Relaxed structures from a DFT study of Cd on W's site in WO3 (P21/c)

They can include metastable forms and reference structures, such as a clean host or a free molecule. Learned potentials proposed many of the starting structures, and made any amorphous part.

A periodic cell (CdO48W15, charge -2), relaxed in HSE06 with forces of up to 0.21 eV/Å left:
64
Lattice="0 -10.3897 0 10.5708 0 0.0118 5.0934 -5.1948 7.7434" pbc="T T T"
O 4.144 -1.627 0.015
O 9.291 -6.645 0.095
O 10.048 -10.289 1.517
O 2.54 -10.772 1.605
Cd 1.205 -9.082 1.646
O 5.043 -4.94 1.609
W 6.53 -3.846 1.613
W 6.564 -9.203 1.697
O 2.408 -5.415 1.7
O 7.674 -5.289 1.678
W 1.293 -4.007 1.685
O 7.621 -10.622 1.773
O 5.029 -10.169 1.897
O 10.297 -4.928 1.869
O 8.038 -7.969 2.084
O 2.942 -7.919 2.142
O 5.543 -7.535 2.136
O 2.83 -2.899 2.142
O 8.047 -2.758 2.123
O 5.466 -2.379 2.148
W 3.846 -11.74 2.243
W 9.318 -11.738 2.192
W 4.019 -6.558 2.195
O 10.805 -2.405 2.178
W 9.137 -6.502 2.28
O 10.622 -7.397 2.365
O 6.441 -4.229 3.823
O 9.279 -11.361 3.923
O 11.821 -9.588 3.949
O 6.599 -9.312 3.867
O 3.976 -6.138 3.914
O 11.897 -4.16 3.889
O 3.828 -11.532 4.019
O 8.91 -6.149 4.004
O 7.728 -12.866 5.4
O 12.904 -7.592 5.449
W 11.795 -8.987 5.547
O 4.931 -8.046 5.535
O 10.189 -8.02 5.477
W 6.701 -3.925 5.517
O 10.301 -13.183 5.583
W 6.463 -9.021 5.575
W 11.794 -3.829 5.593
O 12.966 -12.82 5.723
O 7.596 -7.612 5.735
O 10.628 -5.411 5.936
O 4.989 -13.315 5.971
W 9.195 -11.584 6.024
O 5.37 -10.624 5.957
O 7.958 -10.259 5.998
W 14.475 -6.417 6.031
O 13.255 -5.054 6.05
W 14.386 -11.545 6.125
O 10.665 -10.569 6.116
O 13.277 -10.147 6.123
W 9.219 -6.528 6.054
O 5.404 -5.444 6.052
O 7.979 -5.024 6.184
O 5.866 -13.487 7.118
O 11.68 -8.679 7.631
O 11.632 -14.118 7.697
O 9.077 -12.007 7.712
O 6.353 -8.893 7.695
O 14.344 -6.917 7.691

A periodic cell (CdO48W15, charge -3, net moment 1 μB), relaxed in HSE06 with forces of up to 0.18 eV/Å left:
64
Lattice="0 -10.3897 0 10.5708 0 0.0118 5.0934 -5.1948 7.7434" pbc="T T T"
O 3.852 -6.866 0.03
O 9.349 -6.803 0.025
O 6.594 -3.58 0.02
O 2.511 -10.796 1.538
O 9.909 -10.164 1.485
O 4.977 -4.994 1.616
W 6.564 -9.136 1.683
O 2.373 -5.46 1.743
O 7.705 -5.323 1.672
W 1.308 -3.992 1.675
O 7.745 -10.559 1.781
O 5.11 -10.185 1.758
Cd 1.218 -9.132 1.808
O 10.3 -4.87 1.757
W 6.445 -3.974 1.819
O 8.087 -7.962 2.139
O 5.548 -7.536 2.095
O 5.458 -2.368 2.133
O 10.828 -2.304 2.088
W 9.241 -11.819 2.232
W 3.831 -11.741 2.195
W 3.943 -6.61 2.219
W 9.184 -6.505 2.235
O 2.837 -2.916 2.209
O 8.087 -2.773 2.19
O 2.994 -8.042 2.319
O 10.717 -7.329 2.281
O 6.533 -9.337 3.83
O 6.47 -4.21 3.759
O 11.777 -4.15 3.845
O 9.302 -11.408 3.935
O 3.775 -11.324 3.904
O 3.95 -6.158 3.914
O 9.044 -6.143 3.948
O 11.742 -9.593 4.092
O 4.864 -13.149 5.4
O 7.652 -12.784 5.388
W 6.482 -9.019 5.544
O 10.233 -13.206 5.648
O 12.883 -12.803 5.619
O 4.948 -8.019 5.583
O 10.196 -7.981 5.569
O 7.611 -7.628 5.621
O 12.903 -7.62 5.556
W 11.769 -3.826 5.562
W 6.421 -14.09 5.658
W 11.714 -8.977 5.708
O 5.358 -10.583 5.984
O 7.938 -10.254 5.984
O 5.316 -5.406 6.005
O 10.64 -5.379 6.003
O 7.947 -5.041 6.022
O 13.223 -5.043 6.004
W 9.132 -11.644 6.084
W 14.419 -11.592 6.07
W 9.123 -6.381 6.06
W 14.433 -6.438 6.054
O 10.577 -10.604 6.209
O 13.249 -10.236 6.154
O 6.384 -13.877 7.392
O 11.728 -14.042 7.699
O 6.461 -8.857 7.697
O 14.324 -6.876 7.734
O 9.151 -6.819 7.747

A periodic cell (CdO48W15, charge -4), relaxed in HSE06 with forces of up to 0.14 eV/Å left:
64
Lattice="0 -10.3897 0 10.5708 0 0.0118 5.0934 -5.1948 7.7434" pbc="T T T"
O 3.877 -6.844 0.008
O 9.358 -6.832 0.018
O 2.474 -10.848 1.508
O 10.012 -10.251 1.552
O 5.037 -4.962 1.649
W 6.535 -9.206 1.685
Cd 1.246 -9.115 1.747
O 2.401 -5.441 1.739
O 7.72 -5.326 1.654
W 1.289 -4.009 1.682
O 7.594 -10.625 1.813
O 4.996 -10.148 1.785
O 10.309 -4.942 1.757
W 6.537 -3.895 1.799
O 8.062 -8.006 2.106
O 5.554 -7.526 2.102
O 5.432 -2.361 2.149
O 10.806 -2.405 2.148
W 3.807 -11.742 2.203
W 9.319 -11.722 2.215
W 3.999 -6.569 2.228
W 9.156 -6.547 2.233
O 2.823 -2.928 2.212
O 8.066 -2.737 2.153
O 2.992 -7.975 2.319
O 10.684 -7.375 2.335
O 6.51 -9.325 3.843
O 6.507 -4.208 3.787
O 9.321 -11.351 3.942
O 3.727 -11.324 3.918
O 8.982 -6.169 3.944
O 3.992 -6.126 3.934
O 11.793 -4.181 3.863
O 11.784 -9.601 4.078
O 4.866 -13.143 5.378
O 7.671 -12.763 5.36
O 10.203 -7.984 5.54
O 12.917 -7.615 5.537
W 6.437 -14.074 5.629
O 10.235 -13.2 5.628
O 12.878 -12.813 5.64
W 6.465 -9.019 5.559
O 4.946 -8.01 5.592
O 7.603 -7.631 5.639
W 11.754 -3.833 5.574
W 11.728 -8.972 5.681
O 5.349 -10.587 5.979
O 7.934 -10.24 5.987
O 5.326 -5.382 6.044
O 10.632 -5.396 5.972
O 7.954 -5.037 6.042
O 13.224 -5.041 6.017
W 9.137 -11.623 6.061
W 14.411 -11.604 6.065
W 9.112 -6.392 6.053
W 14.442 -6.414 6.054
O 10.59 -10.586 6.2
O 13.248 -10.239 6.174
O 6.419 -13.806 7.366
O 11.682 -14.095 7.69
O 6.432 -8.868 7.697
O 11.694 -8.745 7.745
O 14.324 -6.868 7.729
O 9.167 -6.833 7.737

A periodic cell (CdO48W15, charge -3, net moment 1 μB), relaxed in HSE06 with forces of up to 0.18 eV/Å left:
64
Lattice="0 -10.3897 0 10.5708 0 0.0118 5.0934 -5.1948 7.7434" pbc="T T T"
O 9.349 -6.83 0.022
O 6.614 -3.543 0.018
O 9.27 -1.646 0.014
O 2.438 -10.886 1.539
O 10.073 -10.181 1.552
O 7.701 -5.345 1.638
O 5.054 -4.979 1.649
W 6.512 -9.246 1.688
Cd 1.335 -9.06 1.722
W 1.242 -4 1.69
O 7.62 -10.642 1.768
O 5.004 -10.237 1.792
O 2.328 -5.536 1.766
O 10.279 -4.956 1.792
W 6.67 -3.804 1.812
O 7.954 -7.988 2.096
O 5.373 -7.612 2.144
O 5.426 -2.415 2.148
O 10.82 -2.39 2.129
W 3.786 -11.78 2.192
W 9.37 -11.635 2.182
W 9.124 -6.562 2.226
W 4.01 -6.342 2.215
O 2.823 -3 2.163
O 8.124 -2.74 2.153
O 3.172 -8.044 2.284
O 10.635 -7.429 2.317
O 6.501 -9.353 3.827
O 6.531 -4.208 3.767
O 3.7 -11.39 3.907
O 9.335 -11.31 3.905
O 8.958 -6.2 3.933
O 3.938 -6.035 3.932
O 11.795 -4.181 3.865
O 11.82 -9.534 4.037
O 7.677 -12.746 5.332
O 4.872 -13.148 5.377
W 6.45 -9.037 5.54
O 10.2 -7.988 5.538
W 6.446 -14.059 5.614
O 10.229 -13.192 5.62
O 4.938 -7.992 5.572
O 7.583 -7.642 5.644
O 12.918 -7.602 5.574
W 11.739 -3.851 5.579
O 12.869 -12.83 5.666
W 11.728 -8.966 5.658
W 9.14 -11.616 6.049
O 5.327 -10.59 5.956
O 7.927 -10.231 5.965
O 5.322 -5.369 6.026
O 10.615 -5.406 5.957
O 7.951 -5.041 6.028
W 14.389 -11.615 6.066
W 9.091 -6.404 6.054
W 14.448 -6.408 6.07
O 13.211 -5.044 6.053
O 10.597 -10.571 6.163
O 13.237 -10.245 6.157
O 6.455 -13.8 7.35
O 11.623 -14.108 7.704
O 8.969 -11.982 7.74
O 6.393 -8.917 7.705
O 9.148 -6.842 7.739

A periodic cell (CdO48W15, charge +4), relaxed in DD-RSH-CAM with forces of up to 0.44 eV/Å left:
64
Lattice="0 -10.3897 0 10.5708 0 0.0118 5.0934 -5.1948 7.7434" pbc="T T T"
O 9.021 -1.461 0.014
O 9.588 -6.848 0.121
O 3.831 -6.594 0.184
O 2.495 -10.938 1.446
W 6.36 -9.306 1.7
O 7.553 -5.364 1.703
O 5.096 -4.845 1.677
W 11.551 -3.718 1.681
W 6.664 -3.578 1.687
O 9.914 -10.018 1.783
O 10.284 -4.957 1.78
O 4.892 -10.232 1.917
Cd 1.282 -9.38 1.899
O 7.95 -8.011 1.867
W 8.854 -6.489 1.94
O 10.668 -2.196 1.938
O 7.467 -10.734 1.951
O 2.233 -5.494 1.975
O 2.795 -3.085 2.04
O 5.404 -7.608 2.062
W 4.269 -6.289 2.141
O 5.483 -2.323 2.105
O 1.565 -6.604 2.165
O 8.168 -2.815 2.22
W 3.716 -1.51 2.196
W 9.133 -11.466 2.306
O 2.414 -7.54 2.288
O 9.262 -6.532 3.611
O 6.451 -4.201 3.736
O 6.455 -9.207 3.825
O 4.053 -6.139 3.848
O 11.644 -3.814 3.847
O 3.627 -11.648 3.916
O 9.208 -11.422 4.04
O 11.85 -9.731 4.05
O 13.031 -7.741 5.441
W 6.458 -4.259 5.445
W 6.406 -8.972 5.538
O 5.033 -13.248 5.624
O 10.413 -8.034 5.56
O 7.708 -7.736 5.646
W 11.621 -3.761 5.571
W 11.997 -9.225 5.66
O 4.99 -7.915 5.679
O 10.145 -13.064 5.793
O 5.24 -10.599 5.845
O 10.517 -5.333 5.757
O 7.898 -5.202 5.76
O 13.092 -5.106 5.834
O 12.906 -12.918 5.886
O 7.826 -10.368 5.934
W 9.329 -6.691 5.962
O 7.526 -13.024 6.137
W 4.007 -11.851 6.057
W 14.22 -6.447 6.07
O 5.26 -5.414 6.072
W 9.189 -11.466 6.204
O 13.246 -10.381 6.208
O 10.574 -10.44 6.336
O 7.025 -13.521 7.209
O 11.504 -14.335 7.727
O 6.324 -8.927 7.705
O 11.856 -8.628 7.723
O 9.289 -6.827 7.657

A periodic cell (CdO48W15, charge +3, net moment 1 μB), relaxed in DD-RSH-CAM with forces of up to 0.56 eV/Å left:
64
Lattice="0 -10.3897 0 10.5708 0 0.0118 5.0934 -5.1948 7.7434" pbc="T T T"
O 9.488 -6.724 0.049
O 3.807 -6.716 0.087
O 9.166 -1.612 0.102
O 2.606 -10.58 1.009
O 9.219 -9.991 1.619
O 7.652 -5.353 1.593
W 6.447 -4.061 1.597
O 7.991 -10.354 1.707
W 6.402 -8.778 1.703
O 4.939 -4.957 1.657
W 1.268 -3.859 1.656
O 5.218 -10.215 1.803
O 2.336 -5.311 1.819
O 10.288 -4.873 1.892
O 2.734 -2.659 1.933
Cd 11.794 -9.194 1.961
W 4.071 -11.752 2.106
O 7.955 -7.832 2.063
O 5.369 -7.413 2.065
O 10.775 -2.255 2.117
O 7.989 -2.9 2.228
W 9.138 -1.612 2.244
O 2.861 -7.9 2.34
O 10.558 -7.517 2.307
W 3.731 -6.439 2.315
W 9.228 -6.427 2.279
O 5.451 -2.465 2.277
O 3.735 -11.391 3.749
O 6.535 -9.183 3.785
O 6.511 -4.393 3.835
O 9.101 -11.505 3.882
O 11.814 -3.988 3.853
O 11.781 -9.735 4.02
O 3.883 -6.091 4.006
O 8.952 -6.131 3.975
W 6.45 -8.96 5.503
O 10.388 -7.941 5.451
W 6.427 -3.937 5.469
O 5.076 -13.153 5.564
O 10.306 -13.035 5.645
W 11.878 -9.189 5.63
O 5.049 -7.846 5.626
O 13.035 -7.805 5.578
W 11.711 -3.75 5.555
O 7.689 -13.096 5.689
O 13.046 -12.94 5.714
O 7.731 -7.707 5.709
O 5.195 -10.475 5.833
O 7.736 -10.385 5.921
O 10.489 -5.265 5.907
W 9.34 -6.633 6.025
W 14.483 -11.679 6.11
O 10.415 -10.468 6.148
W 14.334 -6.415 6.14
O 13.068 -5.175 6.063
W 9.044 -11.6 6.155
O 13.129 -10.411 6.191
O 5.208 -5.26 6.195
O 7.758 -5.192 6.521
O 8.137 -14.976 7.73
O 11.615 -13.97 7.73
O 6.317 -8.914 7.695
O 11.62 -8.747 7.693
O 9.43 -6.906 7.72

A periodic cell (CdO48W15, charge +2), relaxed in DD-RSH-CAM with forces of up to 0.58 eV/Å left:
64
Lattice="0 -10.3897 0 10.5708 0 0.0118 5.0934 -5.1948 7.7434" pbc="T T T"
O 9.489 -6.732 0.05
O 9.147 -1.673 0.012
O 3.831 -6.719 0.104
O 2.618 -10.541 1.022
O 7.708 -5.297 1.583
W 6.473 -4.032 1.581
O 7.983 -10.377 1.675
O 9.386 -10.096 1.651
W 6.496 -8.846 1.696
O 5.016 -5.016 1.668
W 1.266 -3.815 1.666
O 5.274 -10.277 1.788
O 2.392 -5.233 1.821
Cd 11.651 -9.241 1.927
O 10.3 -4.863 1.903
O 2.676 -2.585 1.96
W 4.068 -11.723 2.121
O 7.968 -7.799 2.078
O 5.339 -7.554 2.069
O 10.707 -2.24 2.086
O 7.882 -2.765 2.176
W 9.099 -11.889 2.307
O 2.744 -7.872 2.259
W 3.735 -6.487 2.257
W 9.238 -6.391 2.307
O 5.363 -2.518 2.289
O 10.566 -7.472 2.352
O 3.748 -11.35 3.769
O 6.563 -9.214 3.809
O 6.548 -4.368 3.84
O 11.792 -3.965 3.856
O 9.075 -11.564 3.991
O 11.777 -9.756 4.005
O 3.9 -6.148 3.952
O 8.943 -6.094 4.003
O 10.365 -7.958 5.449
O 5.055 -13.152 5.543
W 6.46 -8.969 5.515
O 13.013 -7.808 5.52
W 6.412 -3.934 5.475
W 11.868 -9.181 5.606
O 5.047 -7.864 5.596
W 11.729 -3.76 5.565
O 10.298 -13.073 5.694
O 13.038 -12.918 5.702
O 7.725 -7.696 5.712
O 7.66 -13.091 5.758
O 5.216 -10.484 5.857
O 10.505 -5.286 5.927
O 7.758 -10.376 5.964
W 9.332 -6.628 6.035
O 13.075 -5.168 6.01
W 14.479 -11.666 6.114
O 10.432 -10.495 6.144
W 14.342 -6.432 6.107
W 9.054 -11.613 6.16
O 13.142 -10.392 6.192
O 5.224 -5.265 6.185
O 7.769 -5.187 6.53
O 8.15 -14.953 7.738
O 11.662 -13.972 7.723
O 6.314 -8.889 7.7
O 11.603 -8.748 7.664
O 9.407 -6.914 7.728

A periodic cell (CdO48W15, charge +1, net moment 1 μB), relaxed in DD-RSH-CAM with forces of up to 0.24 eV/Å left:
64
Lattice="0 -10.3897 0 10.5708 0 0.0118 5.0934 -5.1948 7.7434" pbc="T T T"
O 6.834 -8.979 0.049
O 0.541 -8.405 0.013
O 1.45 -3.737 0.013
O 4.131 -1.695 0.044
O 9.168 -1.573 0.046
O 9.864 -8.269 0.059
O 3.779 -6.849 0.104
O 2.708 -10.615 1.537
O 7.744 -5.331 1.634
O 5.066 -5.193 1.587
W 6.403 -4.067 1.633
W 1.424 -3.827 1.736
O 5.401 -10.433 1.816
W 6.757 -8.953 1.773
W 4.062 -11.605 1.943
O 8.25 -10.371 1.907
O 2.436 -5.34 1.925
O 10.338 -4.852 1.874
Cd 11.689 -9.284 2.048
O 5.394 -7.776 2.005
O 10.746 -2.186 1.982
O 8.003 -7.762 2.174
W 3.827 -6.646 2.243
O 7.953 -2.846 2.219
O 2.761 -2.728 2.16
O 5.37 -2.643 2.209
W 9.077 -11.935 2.314
O 2.776 -7.975 2.323
O 10.507 -7.478 2.429
W 9.292 -6.255 2.372
O 3.808 -11.34 3.849
O 6.53 -4.393 3.787
O 6.564 -9.319 3.859
O 4.051 -6.322 3.934
O 11.717 -4.015 3.893
O 9.218 -11.689 4.03
O 11.637 -9.731 4.119
O 9.015 -5.972 4.065
O 5.029 -13.148 5.339
W 6.384 -3.904 5.418
O 10.297 -7.868 5.529
W 3.83 -11.523 5.626
W 6.643 -9.129 5.582
O 13.005 -7.814 5.577
W 11.901 -3.925 5.607
O 7.661 -13.078 5.666
O 13.047 -12.951 5.66
W 11.652 -9.003 5.676
O 7.749 -7.736 5.651
O 5.082 -7.971 5.768
O 10.369 -13.171 5.897
O 5.252 -10.521 5.948
O 7.829 -10.432 5.932
O 13.12 -5.24 5.857
O 13.165 -10.396 6.141
W 14.496 -6.606 6.093
W 9.09 -6.35 6.096
O 5.211 -5.306 6.088
O 10.502 -5.287 6.075
W 9.201 -11.809 6.167
O 10.424 -10.531 6.245
O 7.766 -5.171 6.254
O 14.598 -12.174 7.699
O 11.644 -8.79 7.697

A periodic cell (CdO48W15), relaxed in DD-RSH-CAM with forces of up to 0.75 eV/Å left:
64
Lattice="0 -10.3897 0 10.5708 0 0.0118 5.0934 -5.1948 7.7434" pbc="T T T"
O 9.465 -6.8 0.014
O 3.9 -6.607 0.053
O 2.53 -10.63 0.914
O 7.716 -5.274 1.535
W 6.586 -3.907 1.567
O 10.016 -10.246 1.673
W 6.471 -9.118 1.665
O 5.072 -4.901 1.726
W 1.177 -3.93 1.663
O 4.936 -10.137 1.783
O 10.291 -4.99 1.842
O 7.538 -10.52 1.867
Cd 11.776 -9.128 1.913
O 2.444 -5.178 1.855
O 7.952 -7.884 2.031
O 2.586 -2.556 1.962
W 3.925 -11.744 2.133
O 5.423 -7.521 2.07
O 7.857 -2.681 2.107
O 10.564 -2.428 2.09
W 9.177 -11.663 2.232
O 2.814 -7.76 2.159
W 3.948 -6.466 2.237
O 5.315 -2.416 2.232
W 9.122 -6.519 2.293
O 10.546 -7.45 2.442
O 3.678 -11.384 3.816
O 6.441 -9.172 3.845
O 6.599 -4.292 3.834
O 11.746 -3.965 3.853
O 9.116 -11.471 3.967
O 11.912 -9.718 4.007
O 3.995 -6.141 3.963
O 8.823 -6.131 3.984
O 10.343 -7.97 5.395
O 5.003 -13.16 5.495
O 13.001 -7.725 5.501
W 6.418 -3.881 5.464
W 11.899 -9.124 5.597
W 6.412 -8.966 5.553
W 11.682 -3.759 5.558
O 10.237 -13.084 5.687
O 12.953 -12.87 5.711
O 4.995 -7.861 5.676
O 7.681 -7.684 5.72
O 7.61 -13.006 5.79
O 5.221 -10.52 5.856
O 7.777 -10.322 5.923
O 10.493 -5.311 5.852
O 13.089 -5.102 5.927
W 9.3 -6.643 5.984
W 14.439 -11.669 6.084
W 9.084 -11.552 6.096
O 10.486 -10.469 6.083
W 14.356 -6.363 6.068
O 13.181 -10.327 6.222
O 5.253 -5.231 6.18
O 7.799 -5.136 6.447
O 11.62 -8.692 7.622
O 8.094 -14.971 7.712
O 11.62 -14.116 7.685
O 6.295 -8.951 7.681
O 9.384 -6.905 7.674
O 14.179 -6.738 7.728

A periodic cell (CdO48W15, charge -1, net moment 1 μB), relaxed in DD-RSH-CAM with forces of up to 0.18 eV/Å left:
64
Lattice="0 -10.3897 0 10.5708 0 0.0118 5.0934 -5.1948 7.7434" pbc="T T T"
O 4.157 -1.581 0.027
O 9.307 -6.581 0.09
O 10.154 -10.345 1.359
O 5.023 -4.987 1.568
W 6.451 -3.914 1.595
O 2.654 -10.661 1.676
W 6.601 -9.154 1.71
Cd 1.225 -9.028 1.652
O 7.693 -5.237 1.709
W 1.305 -3.988 1.687
O 7.849 -10.487 1.841
O 2.418 -5.381 1.792
O 5.2 -10.252 1.901
O 10.318 -4.879 1.911
O 10.774 -2.317 2.021
O 8.03 -7.874 2.079
O 5.516 -7.576 2.063
O 2.807 -2.834 2.1
O 5.481 -2.425 2.128
W 9.204 -11.839 2.22
W 3.872 -11.741 2.244
O 2.93 -7.915 2.171
W 3.993 -6.578 2.199
O 8.033 -2.767 2.177
O 10.609 -7.371 2.335
W 9.151 -6.456 2.3
O 6.407 -4.237 3.83
O 9.299 -11.465 3.91
O 11.716 -9.563 3.935
O 6.598 -9.247 3.866
O 4.015 -6.193 3.898
O 11.848 -4.036 3.878
O 3.862 -11.575 3.998
O 8.929 -6.151 4.012
O 7.774 -12.96 5.412
O 12.936 -7.681 5.434
W 11.771 -9.016 5.533
O 10.227 -7.969 5.532
W 6.67 -3.955 5.516
W 6.48 -9.017 5.571
O 4.976 -8.01 5.595
W 11.807 -3.818 5.587
O 10.342 -13.15 5.689
O 13.013 -12.872 5.753
O 7.647 -7.674 5.772
O 5.313 -10.574 5.925
O 7.891 -10.345 5.942
O 10.575 -5.35 5.93
O 5.024 -13.274 5.971
W 14.443 -6.448 6.034
O 13.178 -5.127 5.956
W 9.163 -11.618 6.057
W 14.388 -11.545 6.132
O 10.57 -10.536 6.106
O 13.202 -10.224 6.069
W 9.226 -6.508 6.077
O 5.313 -5.406 6.066
O 7.894 -5.104 6.171
O 5.884 -13.465 7.111
O 11.688 -8.724 7.648
O 11.709 -14.165 7.727
O 9.008 -11.984 7.734
O 6.392 -8.965 7.707
O 14.234 -6.906 7.676

A periodic cell (CdO48W15, charge -2), relaxed in DD-RSH-CAM with forces of up to 0.21 eV/Å left:
64
Lattice="0 -10.3897 0 10.5708 0 0.0118 5.0934 -5.1948 7.7434" pbc="T T T"
O 4.155 -1.574 0.004
O 9.315 -6.605 0.08
O 10.078 -10.312 1.561
Cd 1.209 -9.075 1.646
O 5.083 -4.965 1.638
W 6.54 -3.848 1.609
O 2.592 -10.723 1.65
W 6.561 -9.211 1.705
O 7.711 -5.253 1.704
W 1.287 -4.014 1.692
O 7.656 -10.58 1.842
O 2.442 -5.37 1.767
O 5.07 -10.206 1.936
O 10.332 -4.957 1.909
O 8.007 -7.93 2.043
O 2.925 -7.873 2.07
O 5.516 -7.568 2.105
O 2.798 -2.856 2.099
O 8.02 -2.722 2.079
O 5.441 -2.407 2.1
O 10.771 -2.432 2.136
W 3.847 -11.751 2.245
W 9.318 -11.742 2.192
W 4.027 -6.557 2.187
O 10.58 -7.425 2.339
W 9.124 -6.509 2.28
O 6.454 -4.18 3.822
O 9.287 -11.427 3.921
O 11.8 -9.528 3.946
O 6.589 -9.245 3.88
O 3.984 -6.205 3.907
O 11.885 -4.089 3.905
O 3.83 -11.594 4.011
O 8.9 -6.202 3.997
O 7.765 -12.915 5.449
W 11.795 -8.995 5.548
O 10.23 -7.984 5.515
O 12.939 -7.641 5.483
W 6.694 -3.93 5.514
O 10.336 -13.152 5.641
W 6.466 -9.02 5.582
O 4.968 -8.012 5.594
W 11.796 -3.825 5.604
O 12.995 -12.862 5.775
O 7.633 -7.664 5.786
O 5.327 -10.591 5.915
O 10.584 -5.373 5.896
O 5.028 -13.271 5.96
W 9.19 -11.585 6.023
O 7.917 -10.305 5.954
W 14.468 -6.417 6.024
O 5.355 -5.398 6.013
O 13.213 -5.1 6
W 14.384 -11.549 6.121
O 10.618 -10.531 6.073
O 13.231 -10.201 6.083
W 9.221 -6.523 6.054
O 7.928 -5.079 6.145
O 5.857 -13.497 7.109
O 11.687 -8.729 7.632
O 11.636 -14.188 7.712
O 9.082 -11.94 7.708
O 6.351 -8.962 7.71
O 14.341 -6.852 7.682

A periodic cell (CdO48W15, charge -3, net moment 1 μB), relaxed in DD-RSH-CAM with forces of up to 0.11 eV/Å left:
64
Lattice="0 -10.3897 0 10.5708 0 0.0118 5.0934 -5.1948 7.7434" pbc="T T T"
O 3.836 -6.817 0.019
O 9.358 -6.75 0.017
O 6.602 -3.619 0.032
O 10.014 -10.224 1.43
O 2.551 -10.759 1.571
O 4.995 -5.01 1.62
W 6.571 -9.157 1.699
O 7.722 -5.298 1.703
W 1.31 -3.994 1.689
O 5.131 -10.205 1.815
Cd 1.239 -9.085 1.8
O 2.391 -5.432 1.808
O 10.318 -4.873 1.815
W 6.436 -3.97 1.815
O 7.763 -10.529 1.874
O 10.792 -2.308 2.024
O 8.071 -7.939 2.091
O 5.538 -7.552 2.052
O 5.442 -2.396 2.104
W 9.219 -11.829 2.226
W 3.833 -11.732 2.195
O 10.683 -7.326 2.245
W 3.964 -6.606 2.215
W 9.168 -6.498 2.239
O 2.81 -2.879 2.169
O 8.074 -2.761 2.172
O 3.005 -8.014 2.277
O 6.455 -4.185 3.755
O 3.767 -11.372 3.9
O 9.319 -11.446 3.917
O 6.522 -9.266 3.851
O 3.98 -6.21 3.908
O 9.028 -6.203 3.948
O 11.765 -4.069 3.859
O 11.71 -9.547 4.091
O 4.913 -13.11 5.431
O 7.697 -12.832 5.39
W 6.482 -9.018 5.56
O 4.987 -7.982 5.642
O 10.239 -7.945 5.614
O 12.941 -7.674 5.566
W 11.768 -3.826 5.573
W 6.432 -14.099 5.652
O 10.272 -13.168 5.707
O 12.923 -12.856 5.681
W 11.717 -8.987 5.706
O 7.648 -7.677 5.683
O 7.891 -10.303 5.942
O 13.171 -5.097 5.944
O 5.311 -10.545 5.952
W 14.422 -6.439 6.047
O 5.257 -5.361 5.993
O 10.591 -5.343 5.955
O 7.904 -5.091 5.975
W 9.121 -11.646 6.081
W 14.416 -11.593 6.07
O 13.203 -10.285 6.113
W 9.117 -6.383 6.059
O 10.527 -10.565 6.178
O 6.422 -13.909 7.374
O 11.734 -14.136 7.719
O 6.462 -8.925 7.715
O 9.161 -6.754 7.743
O 14.28 -6.832 7.72

A periodic cell (CdO48W15, charge -4), relaxed in DD-RSH-CAM with forces of up to 0.15 eV/Å left:
64
Lattice="0 -10.3897 0 10.5708 0 0.0118 5.0934 -5.1948 7.7434" pbc="T T T"
O 9.369 -6.775 0.01
O 6.6 -3.601 0.007
O 2.52 -10.803 1.54
O 10.028 -10.271 1.597
W 6.533 -9.209 1.693
Cd 1.24 -9.111 1.743
O 7.75 -5.29 1.69
O 5.065 -4.984 1.678
W 1.286 -4.01 1.689
O 5.028 -10.174 1.834
O 2.428 -5.403 1.794
O 10.338 -4.962 1.806
W 6.537 -3.89 1.795
O 7.617 -10.587 1.884
O 8.032 -7.967 2.059
O 5.529 -7.552 2.067
O 8.036 -2.702 2.108
O 5.408 -2.385 2.111
O 10.777 -2.425 2.11
W 3.81 -11.741 2.201
W 9.313 -11.728 2.215
O 2.972 -7.936 2.244
W 4.002 -6.568 2.219
W 9.144 -6.545 2.231
O 2.796 -2.89 2.17
O 10.642 -7.397 2.293
O 6.506 -4.161 3.781
O 3.721 -11.379 3.912
O 9.328 -11.414 3.939
O 6.505 -9.258 3.858
O 3.997 -6.197 3.928
O 8.979 -6.232 3.941
O 11.789 -4.113 3.876
O 11.768 -9.544 4.077
O 4.912 -13.105 5.409
O 7.712 -12.808 5.389
W 6.447 -14.08 5.626
W 6.469 -9.02 5.569
O 4.987 -7.976 5.645
O 10.247 -7.948 5.58
O 12.954 -7.665 5.573
W 11.756 -3.835 5.584
O 10.279 -13.164 5.682
O 12.922 -12.864 5.696
W 11.732 -8.978 5.684
O 7.642 -7.68 5.695
O 5.307 -10.551 5.94
O 7.894 -10.287 5.945
O 10.588 -5.359 5.928
W 9.108 -6.392 6.048
W 14.44 -6.416 6.049
O 5.278 -5.343 6.002
O 7.914 -5.085 5.99
O 13.181 -5.093 5.967
W 9.134 -11.625 6.057
W 14.41 -11.604 6.064
O 13.207 -10.286 6.132
O 10.547 -10.549 6.157
O 6.437 -13.864 7.355
O 11.683 -14.169 7.704
O 8.974 -11.978 7.744
O 6.427 -8.929 7.711
O 9.174 -6.769 7.729
O 14.324 -6.807 7.722
